Computed values

We ran r²SCAN+D3(BJ) on the (11-20) surface of Ga2AlAs3 in P3m1 (4.0 Å film) (remark: doubtful: it includes the strain energy of another functional's geometry) and found that its γ_surf is 0.73 J/m^2. When the orthorhombic Ta3N5 (0 0 1) surface in No. 63 (10.3 Å thick) is calculated with PBE0@PBE, the ionization energy is 5.84 eV. As measured, Ta3N5 (orthorhombic, Cmcm) has an ionisation energy of 6.2 eV (nanostructure, UPS). We ran r²SCAN on the (100) surface of LiLaTiO4 in P4/nmm (5.6 Å film) and found that its ionization energy is 4.75 eV. We ran PBE on the MnP-type PtGe (0 1 0) surface (9.2 Å thick) and found that its vacuum work function is 4.83 eV.